DFT results

HISS predicts that NiAs-type niobium(II) sulfide in P63/mmc (biaxially strained by +3% in the (10-10) plane) has a lowest zone-centre optic mode frequency (negative when imaginary) of 133.8 cm^-1.
MS0 gives Rb2Na2HfTe4 in C222 an average electron effective mass of 1.21 m0.
HSE06 hybrid DFT gives VPbO2 in R-3m (-2% strain applied along the [11-20] axis) (remark: doubtful: the cells may be in different spin or electronic states, so their differences needn't come from the stated change) a density of states within about 0.2 eV of the Fermi energy of 0.098 states/eV per atom, a spin polarization near the Fermi level of 21.45 %, a strain energy of -10.67 meV per atom and a tension-positive uniaxial stress of 0.939 GPa.
HSE06 hybrid DFT predicts that MgPt5 in Cmmm has a calculated energy gap of 0.0 eV.
r2SCAN meta-GGA predicts that GeTiO4 in Pmc21 (remark: doubtful: two programs disagree under PBEsol) has a mean atomic volume of 13 Å3/atom.
HSE06 hybrid DFT predicts that Zr2VN3 in Immm has a mean atomic volume of 11 Å3/atom.
DFT (PBEsol) gives WNb3Si3Ge in Pm a lowest zone-centre optic mode frequency (negative when imaginary) of 76.69 cm^-1, a λ of 0.487 and an electron mean free path at 300 K of 5.106 nm.
PET-OMAD-S (machine-learned potential) gives Mo2RuIr5Al4 in I4/mmm a mean atomic volume of 14 Å3/atom.
rev-vdW-DF2 gives KSnSeS2 in P1 (remark: doubtful: it includes the strain energy of another functional's geometry) a ΔH_f of -0.7 eV per atom.
vdW-DF-C09 predicts that SnWS4 in P1 has a density of states within about 0.4 eV of the Fermi energy of 0.380 states/eV per atom.
vdW-DF-cx gives CoNiCu in P4mm a density of states within about 0.2 eV of the Fermi energy of 1.116 states/eV per atom, a spin polarization near the Fermi level of -65.58 % and a largest local spin magnetic moment μ_spin of 1.658 μB.
r2SCAN meta-GGA gives SnGe3C2 in P3m1 (biaxially strained by +0.8% in the (0001) plane) a lattice parameter a of 3.638 Å, a lattice parameter c of 9.004 Å, a ρ of 5.801 g/cc, a mean nearest-neighbour distance of 2.056 Å, a d_min(Sn–first shell) of 2.227 Å and a longest Sn bond length in the first coordination shell of 2.227 Å.
r2SCAN meta-GGA predicts that AgGaSeTe in Cc has a ΔH_f of -0.4 eV per atom.
SevenNet-l3i5 (machine-learned potential) gives Ti2NbMoN2 in P4mm (remark: doubtful: it relaxed to a cell whose proportions differ from the given one's by over 8%) a mean atomic volume of 12 Å3/atom.
HISS predicts that Fr2CuAgS3O in Cm (remark: doubtful: the cell and its end members may not have kept one structure) has an E_mix (ref. Fr2CuAgO4 and Fr2CuAgS4, both Amm2) of 30.72 meV per atom.
PET-OMAD-S (machine-learned potential) gives C2Si3Ge5 in R3m (remark: without LO-TO splitting) a maximum zone-center phonon frequency (no LO-TO splitting) of 639 cm^-1.
mBJ gives InBiO4 in Cmmm a calculated minimum direct band gap of 0.811 eV.
HSE06 hybrid DFT gives HgNi in Pm-3m a mean atomic volume of 15 Å3/atom. Experimentally, HgNi (P4/mmm) has a volume of 13.98 Å³/atom (diffraction).
r2SCAN+SOC gives VPt3 in Pm-3m (-1.5% uniaxial strain along [001]) a density of states within about 0.2 eV of the Fermi energy of 0.938 states/eV per atom, a largest local spin magnetic moment μ_spin of 1.678 μB and a magnitude of the largest atomic orbital magnetic moment of 0.052 μB. Experimentally, unstrained VPt3 (phase not stated) has an ordered moment of 1 μB (for V, 1.7 K, atomically ordered).
r2SCAN meta-GGA predicts that KNaAsH in P3m1 has a mean atomic volume of 25 Å3/atom.
SOGGA predicts that Pt2AgAu in P2/m has a density of states within about 0.2 eV of the Fermi energy of 0.499 states/eV per atom and an average band velocity magnitude at E_F of 6.146 10⁵ m/s.
GFN1-xTB (tight binding) predicts that PbSi3CGe3 in Pmm2 (biaxially strained by +1.2% in the (100) plane) has a mean atomic volume of 22 Å3/atom.
PBEsol+SOC gives MnIrCoSi in F-43m (12 GPa) a magnetic moment of 1.2 Bohr magnetons per atom.
r2SCAN meta-GGA gives HgSn3Te3Se in Amm2 (at the lattice parameters of PbSn3Te3Se) a mean nearest-neighbour distance of 2.939 Å and a mean distance d_avg of the 6 nearest atoms from the Hg site of 3.247 Å.